Crystal	Space group	System	Functional	Remark	Result	experiment
SnCoCl5F	P1	-	GGA-PBEsol	-	E_f -0.98 eV per atom	-
PbLi2GeSe4	I-42m	-	vdW-DF3-opt2	-	cell volume per atom 23.6 Å^3/atom	-
Al2Ga2In3As7	R3m	-	PET-OMat-S+D3(BJ) (machine-learned potential)	-	cell volume per atom 25.2 Å^3/atom	-
Ni3Ca2As	R-3m	cell parameters taken from Ca2Rh3As	SevenNet-l3i5 (machine-learned potential)	without LO-TO splitting	highest optical phonon frequency at Γ 212 cm-1	-
BiCa2ScO6	R3	-	mBEEF	-	E_f -2.68 eV per atom	-
chalcopyrite TlCuSe2	-	-	GGA-PBEsol	-	elastic constant C44 27.26 GPa; highest phonon frequency at q = 0 for the cell used in the calculation 202.8 cm-1; νH 0.349; polycrystalline longitudinal sound velocity 3.409 km s⁻¹; transverse elastic wave velocity in the polycrystal 1.639 km s⁻¹; Debye temperature derived from elastic moduli 187.2 K	-
Ti2C	P-3m1	-	rMS-RPBEl	-	computed Eg 0.00 eV	-
Sn2CdZnP2As2	C2	+3% [001] uniaxial strain, lateral dimensions fixed	DFT-LDA	-	computed Eg 0.00 eV	-
SnGeSi	P3m1	under biaxial strain of +2% in the (0001) plane	r²SCAN	-	ε⊥ (normal to the (0001) plane) -0.800 %	-
MoWSi2	P2_1/m	-	GGA-PBEsol	without LO-TO splitting	highest optical phonon frequency at Γ 464 cm-1	-
PdFe2Pt	P4/mmm	-	GGA-PBEsol	doubtful: the cell and its end members may not have kept one structure	enthalpy of mixing ΔH_mix from the Pm-3m end members PtPd3 and PtFe3 -91.69 meV atom⁻¹	-
In5Mg3Pt4	P-43m	-	PET-OMat-S (machine-learned potential)	-	cell volume per atom 21.9 Å^3/atom	-
fluorite-type Al2Pt	Fm-3m	-	TPSS	-	cell volume per atom 17.3 Å^3/atom	volume = 17.20 Å³/atom (diffraction)
Li3NaBr4	Pm-3m	-	r²SCAN	-	computed Eg 5.50 eV	-
Mg2ZrO4	C2/m	-	r2SCAN+D3(BJ)-ATM	-	mh* (harmonic average over directions) 0.995 m_0	-
CuAu-ordered AlCuSe2	P-4m2	-	PET-OMAD-S (machine-learned potential)	-	cell volume per atom 21.3 Å^3/atom	AlCuSe2 (I-42d): volume = 21.54 Å³/atom (diffraction)
Au5Al3	P4/mmm	-	r²SCAN	-	near-Fermi-level density of states (DOS, window half-width ≈ 0.2 eV) 0.247 states/eV per atom	-
Hg3ZnSeTe3	Pm	-	r2SCAN+SOC	-	cell volume per atom 31.9 Å^3/atom	-
SnAgSc2	Fm-3m	-	r²SCAN	-	theoretical density 6.224 g/cm3; average nearest-neighbour interatomic distance 3.016 Å; lattice parameter a 6.964 Å; ⟨dNN⟩ (Sc site, 8-fold coordination) 3.016 Å	-
PdLa2Ge	Amm2	-	PET-MAD-S 1.6 (machine-learned potential)	-	incompressibility 54 GPa	-
AlTlMgSeTe3	P1	-	TM	-	average electron effective mass 0.33 m_0	-
K2SrCd2S4	C2/m	on the lattice of K2SrZn2S4	SCAN0	-	computed Eg 3.69 eV	-
Ca5Se4Te	I4/m	-	r2SCAN+rVV10	-	cell volume per atom 27.0 Å^3/atom	-
CdSiN2	I-42d	P = 20 GPa	DFT-LDA	-	lowest zone-center optical phonon frequency (negative if imaginary) 129.3 cm-1; average electronic part of the relative permittivity 5.512; long-wavelength refractive index n∞ averaged over polarisation directions 2.348; Δn (ne − no) -0.069	-